SnSiO4 (P21) / PBEsol / conduction-band effective mass 0.53 m0
gamma-Co$_2$SiO$_4$, FM ordering / SCAN / electronic DOS in a window of about ±0.4 eV centered on the Fermi energy 0.569 states/eV per atom / spin polarization near E$_F$ -99.28 % / maximum site-projected spin moment 2.687 μB [experiment: Co2SiO4 (Pnma): ordered moment 3.35 μB (single crystal, for Co, 2.5 K, Co2 (4c) site, neutron diffraction)]
GaAl$_6$As$_6$Sb (#160), under biaxial strain of -1.5% in the (0001) plane, other dimensions fixed / PBE / ΔE vs. the undeformed cell 5.664 meV per atom / mean in-plane stress (negative in compression) -2.514 GPa
PbSi3Ge4 (Amm2) / PET-OMat-S+D3(BJ) (machine-learned potential) (remark: without LO-TO splitting) / maximum zone-center phonon frequency (no LO-TO splitting) 382 1/cm
CaGa$_2$C$_2$ (#10) / PBE / atomic volume 15.0 Å3/atom
Gd2TiAlO6 (P4/mmm) / SevenNet-l3i5 (machine-learned potential) / incompressibility 198 GPa
TlAg$_3$Se$_2$ (#12), under biaxial strain of -0.8% in the (001) plane / WC / computed energy band gap 0.33 eV
Ge$_4$SSe$_3$ (#6), under biaxial strain of -3% in the (001) plane, other dimensions fixed / PBE0 / computed minimum direct band gap 1.809 eV
PdNi$_3$In$_2$ (#187), under biaxial strain of -0.5% in the (0001) plane / PBE / computed energy band gap 0.00 eV
MnFePt$_3$Ni$_3$ (#115), under biaxial strain of -3% in the (001) plane / MACE-MPA-0 (machine-learned potential) / atomic volume 13.0 Å3/atom
AuSbO$_2$ (#156) / PBE / conduction-band effective mass 0.99 m0
CuAlTe$_2$ (#156), under biaxial strain of -3% in the (0001) plane / AM05 / ΔE vs. the undeformed cell 17.54 meV per atom / mean in-plane stress (negative in compression) -3.514 GPa
Zr$_3$SiGe$_2$O$_{12}$ (#3) / PBE / atomic volume 20.0 Å3/atom
CdHg$_4$S$_5$ (#119), [110] axis strained uniaxially by +3% / PBE / atomic volume 27.0 Å3/atom
PdMg$_4$ (#68) / PET-OMat-S (machine-learned potential) / wavenumber of the lowest-lying optical phonon at the Brillouin zone centre (negative if imaginary) 57.02 1/cm
NiO (Fm-3m), -1.2% biaxial strain in the (001) plane / LDA (VWN) (remark: not the ground state; doubtful) / magnetic moment per atom 0.00 μB/atom
GeSi$_7$C$_8$ (#160) / SevenNet-l3i5 (machine-learned potential) / ΔH$_f$ -0.18 eV atom⁻¹
vacancy-ordered double perovskite Cs$_2$SnCl$_6$ / PBEsol / incompressibility 11 GPa
cubic Li$_3$Bi, under biaxial strain of -1.2% in the (001) plane / PBE0@PBE / computed minimum direct band gap 2.397 eV
VOBr, sheet / PBE / magnetic moment per atom 0.67 μB/atom
SrHfO$_3$ (#63), [100] axis strained uniaxially by +1% / PBE / ΔE vs. the undeformed cell 1.057 meV per atom / uniaxial stress (+ tensile, − compressive) 2.543 GPa
Sc4InN5 (C2/m) / PBE / atomic volume 11.8 Å3/atom
IrCo3 (P-6m2), +2% biaxial strain in the (0001) plane, other dimensions held / PET-OMat-S (machine-learned potential) / ΔE vs. the undeformed cell 15.27 meV per atom / mean in-plane stress (negative in compression) 9.633 GPa
MgCdHgSe3 (P3m1) / PBEsol / ΔH$_f$ -0.65 eV atom⁻¹
SbRuFe$_2$O$_6$ (#146) / PBE / ΔH$_f$ -1.02 eV atom⁻¹
Na2HgO2 (I4/mmm), +1.6% biaxial strain in the (001) plane / PBE / conduction-band effective mass 0.56 m0
TiSiO4 (Cmmm), +1% biaxial strain in the (001) plane, other dimensions held / HSE06 / computed energy band gap 2.66 eV
MnFe$_2$Si (#166), under biaxial strain of +0.75% in the (11-20) plane / PBE (remark: doubtful) / atomic volume 11.0 Å3/atom [experiment: unstrained MnFe2Si (Fm-3m): volume 10.92 Å³/atom (diffraction)]
Li$_6$S$_2$HI (#5) / PBEsol+D3 / ΔH$_f$ -1.21 eV atom⁻¹
Cr$_3$PtN (#221), under biaxial strain of +3.6% in the (111) plane / PBE / unit-cell edge length a 3.898 angstrom / mass per unit volume 10.26 g/cm3 / average distance from each atom to its closest neighbor 2.100 angstrom / minimum distance from N to its nearest neighbors 1.949 angstrom / maximum first-shell N–neighbour separation r$_{max}$ 1.949 angstrom / ε$_⊥$ (normal to the (111) plane) -2.594 % [experiment: unstrained Cr3PtN (Pm-3m): a = 3.879 Å (experimental column of Table 9.1)]
NbSe$_2$Br$_2$ (#12), under biaxial strain of +1.2% in the (001) plane / PBE+D3(BJ) / wavenumber of the lowest-lying optical phonon at the Brillouin zone centre (negative if imaginary) 55.47 1/cm
MgZnP$_2$C$_2$ (#25) / PBEsol (remark: doubtful) / electronic DOS in a window of about ±0.2 eV centered on the Fermi energy 0.245 states/eV per atom